DFT results

At the r2SCAN+rVV10 level, chalcopyrite ZnGeSb2 shows a calculated minimum direct band gap of 0.23 eV.
According to HSE06, Ca2WO5 [P21/c, #14] has a calculated minimum direct band gap of 4.37 eV, a calculated energy gap including spin-orbit interaction of 4.31 eV, a density ρ of 5.55 g cm⁻³ and an energy relative to competing phases of 49 meV/atom.
According to HSE06, BaBi2O6 [P-31m, #162] has a calculated minimum direct band gap of 2.89 eV. Measurements on it find an optical gap of 2.6 eV (diffuse reflectance).
At the HSE06 level, CaNbF6 [R-3m, #166] shows a calculated minimum direct band gap of 2.33 eV, a density ρ of 2.70 g cm⁻³ and an energy relative to competing phases of -29 meV/atom.
According to HSE06, monocalcium aluminate-II has a calculated minimum direct band gap of 6.30 eV.
According to HSE06, RaSr(O2)2 [C2/m, #12] has a calculated minimum direct band gap of 4.86 eV.
According to HSE06, AgB3O5 [Pna21, #33] has a calculated minimum direct band gap of 4.11 eV.
At the r2SCANh level, Fe3Si2O8 [P21/c, #14] shows a calculated minimum direct band gap of 1.04 eV, a density ρ of 4.13 g cm⁻³ and an energy relative to competing phases of 65 meV/atom. As measured, Fe3Si2O8 (P21/c) has a density of 3.967 g/cm³ (laihunite, directly measured, natural mineral).
At the HSE06 level, anticotunnite lithium oxide shows a calculated minimum direct band gap of 7.49 eV.
According to HSE06+D3, chalcopyrite BeSnAs2 has a calculated minimum direct band gap of 1.42 eV, a calculated energy gap including spin-orbit interaction of 1.14 eV, a density ρ of 5.45 g cm⁻³ and an energy relative to competing phases of -72 meV/atom.
At the HSE06 level, tristrontium aluminate [I4/mmm, #139] shows a calculated minimum direct band gap of 3.87 eV and a calculated energy gap including spin-orbit interaction of 3.65 eV. Experimentally, Sr3Al2O6 (Pa-3) has a band gap of 6.3 eV.
At the HSE06 level, rhombohedral LaAlO3 [R-3c] shows a calculated minimum direct band gap of 5.37 eV. In experiments on LaAlO3 (R-3c), the band gap is 5.6 eV (perovskite).
According to HSE06, Ga4SbP3 [I-42m] has a calculated minimum direct band gap of 1.63 eV and a calculated energy gap including spin-orbit interaction of 1.52 eV.
According to r2SCANh, chromium(II) orthosilicate [Fddd, #70] has a calculated minimum direct band gap of 3.58 eV, a density ρ of 4.27 g cm⁻³ and an energy relative to competing phases of 56 meV/atom.
At the HSE06 level, Ba2SrWO6 [C2/m, #12] shows a calculated minimum direct band gap of 4.46 eV.
At the HSE06 level, barium orthotitanate [P21/c, #14] shows a calculated minimum direct band gap of 5.88 eV, a density ρ of 5.15 g cm⁻³ and an energy relative to competing phases of -41 meV/atom. When it is measured, the density is 5.3 g/cm³ (pycnometric).
At the HSE06 level, LiTaN2 [R-3m, #166] shows a calculated minimum direct band gap of 2.97 eV and a calculated energy gap including spin-orbit interaction of 2.09 eV.
According to HSE06, InV3O9 [C2/c, #15] has a calculated minimum direct band gap of 4.24 eV.
According to r2SCANh, chalcopyrite ZnSiAs2 [I-42d] has a calculated minimum direct band gap of 1.86 eV, a calculated energy gap including spin-orbit interaction of 1.80 eV, a density ρ of 4.72 g cm⁻³ and an energy relative to competing phases of -109 meV/atom. Experiment gives it a smallest direct gap of 2.12 eV (chalcopyrite, 300 K, A transition, pseudodirect material), a band gap of 1.7 eV (chalcopyrite, 300 K, direct) and a density of 4.7 g/cm³ (chalcopyrite).
At the HSE06 level, AgIn2SbTe2 [Cm, #8] shows a calculated minimum direct band gap of 0.60 eV and a calculated energy gap including spin-orbit interaction of 0.41 eV.
At the HSE06 level, Lu2W3O12 [Pbcn] shows a calculated minimum direct band gap of 6.34 eV, a density ρ of 5.21 g cm⁻³ and an energy relative to competing phases of -65 meV/atom.
At the HSE06 level, ordered Cd0.25Zn0.75O [P3m1, #156] shows a calculated minimum direct band gap of 1.75 eV, a calculated energy gap including spin-orbit interaction of 1.74 eV, a density ρ of 5.97 g cm⁻³ and an energy relative to competing phases of 42 meV/atom. In experiments on Cd0.25Zn0.75O (alloy, P63mc), the band gap is 2.46 eV (film, near-band-edge luminescence).
At the r2SCAN+rVV10 level, orthorhombic potassium magnesium chloride shows a calculated minimum direct band gap of 5.68 eV.
At the HSE06 level, Ca4HfN4 [P-1, #2] shows a calculated minimum direct band gap of 2.30 eV.
According to HSE06, calcite-type indium borate has a calculated minimum direct band gap of 5.21 eV, a calculated energy gap including spin-orbit interaction of 4.71 eV, a density ρ of 5.50 g cm⁻³ and an energy relative to competing phases of -81 meV/atom. In the lab, it shows a band gap of 5.4 eV (powder).
At the HSE06 level, YWN3 [C2/c, #15] shows a calculated minimum direct band gap of 3.55 eV.
According to HSE06, Cu2BeSiS4 [I-4, #82] has a calculated minimum direct band gap of 3.06 eV, a density ρ of 3.62 g cm⁻³ and an energy relative to competing phases of -21 meV/atom.
At the HSE06 level, silicon monotelluride [Cmc21, #36] shows a calculated minimum direct band gap of 1.07 eV and a calculated energy gap including spin-orbit interaction of 0.92 eV. Experiment gives SiTe (amorphous) an optical gap of 1.24 eV (mobility edge to mobility edge transition, pump-probe reflectivity).
According to HSE06, Ge3TeS2 [P3m1, #156] has a calculated minimum direct band gap of 0.83 eV and a calculated energy gap including spin-orbit interaction of 0.68 eV.
According to HSE06, 10H-silicon carbide [P3m1, #156] has a calculated minimum direct band gap of 4.12 eV. In experiments on SiC (3C, F-43m), the smallest direct gap is 6.0 eV (298 K).
At the HSE06 level, InSbSe3 [R3m, #160] shows a calculated minimum direct band gap of 0.76 eV and a calculated energy gap including spin-orbit interaction of 0.59 eV. In the lab, InSbSe3 (Pnma) shows a band gap of 0.92 eV (optical measurement).
At the HSE06 level, ZrNCl [R-3m] shows a calculated minimum direct band gap of 3.17 eV. In experiments on it, the smallest direct gap is 3.4 eV (at an unstated temperature, by optical absorption).